{"formula": "beta-cobalt (110) surface", "case": "8.6 Å slab", "xc": "WC", "density of states N(E) averaged over approximately E_F ± 0.2 eV [states/eV per atom]": 1.117, "spin polarisation near the Fermi level [%]": -69.93, "max. atomic spin moment m_s [μB]": 1.832}
{"formula": "zinc-blende AlP", "sg": "F-43m", "case": "(110) surface, 7.8 Å film", "xc": "PBE", "EA [eV]": 4.3}
{"formula": "AgInTe2 (silver indium telluride)", "sg": "R-3m, no. 166", "case": "(11-20) slab, 4.2 Å slab", "xc": "optB88-vdW", "ionisation energy [eV]": 5.5}
{"formula": "B2NP", "sg": "R3m", "case": "(11-20) surface, 10.2 Å film", "xc": "PBE", "E_vac − E_F [eV]": 4.8}
{"formula": "WMoS2Se2", "sg": "Cm", "case": "sheet, 1 layer", "xc": "optB88-vdW", "ionisation energy [eV]": 5.7}
{"formula": "ordered WS1.5Se0.5", "sg": "Pm, no. 6", "case": "sheet, 1 monolayer", "xc": "HSE06@PBE", "calculated electronic band gap [eV]": 2.4}
{"formula": "intermetallic Fe3Co2Ni", "sg": "Cmmm, no. 65", "xc": "MEAM (force field)", "remark": "doubtful: it relaxed to a cell whose proportions differ from the given one's by over 8%", "minimum optical phonon frequency ω_min at the Γ point (imaginary modes negative) [cm⁻¹]": 61.13}
{"formula": "WSiC2 (11-20) surface", "sg": "R3m, no. 160", "case": "7.7 Å slab", "xc": "PBEsol", "density of states N(E) averaged over approximately E_F ± 0.2 eV [states/eV per atom]": 0.405}
{"formula": "SrPbGeO4", "sg": "P212121, no. 19", "xc": "PBE+D3", "heat of formation [eV per atom]": -2.0}
{"formula": "ordered In0.4Ga0.6P (100) surface", "sg": "Imm2, no. 44", "case": "8.0 Å slab", "xc": "PBE", "ionisation energy [eV]": 5.3}
{"formula": "C (carbon)", "case": "silicon substitutional in a sheet, x_Si = 3.12%", "xc": "HSE06", "calculated largest eigenvalue gap in the neighborhood of the Fermi level [eV]": 0.221, "calculated electronic gap between occupied and empty levels [eV]": 0.221}
{"formula": "MgIr2Si (magnesium iridium silicide)", "sg": "Fm-3m, no. 225", "case": "neutral magnesium-on-silicon antisite defect, 32-atom cell, chemical potentials of the pure elements", "xc": "PET-OMAD-S (machine-learned potential)", "ΔE_f [eV]": 0.1}
{"formula": "Re2RuPtSi2", "sg": "Pmn21", "case": "(100) surface, 7.9 Å film", "xc": "PBE", "density of states N(E) averaged over approximately E_F ± 0.2 eV [states/eV per atom]": 0.697}
{"formula": "intermetallic PtAu", "sg": "P4/mmm, no. 123", "case": "gold-site zinc (next to 8 Au and 4 Pt), 1 out of 12", "xc": "PBEsol", "remark": "doubtful", "substitution energy [eV]": -0.9}
{"formula": "GeSb2SeTe3", "sg": "R3m, no. 160", "case": "sheet, 1 monolayer", "xc": "rev-vdW-DF2", "remark": "doubtful", "ionisation energy [eV]": 5.3}
{"formula": "β-molybdenum ditelluride", "xc": "PBE+D3(BJ)", "a [Å]": 6.337, "b lattice parameter [Å]": 3.469, "c-axis length [Å]": 13.27, "crystallographic density D_x [g/cm³]": 8.019, "mean nearest-neighbor separation [Å]": 2.729, "cell angle beta (conventional cell) [deg]": 94.06, "measured": "a = 6.328, b = 3.477 Å (1T' monoclinic, 300 K, monoclinic setting, neutron powder diffraction, on the paper's own axes), density = 7.67 g/cm³ (β, monoclinic)"}